C4N5S3 [P-1], 3 GPa by r²SCAN+rVV10 -> average volume per atom 12 Å³ per atom; vs lab value: C4N5S3 (P-1) at ambient pressure: volume = 13.91 Å³/atom (293 K, diffraction)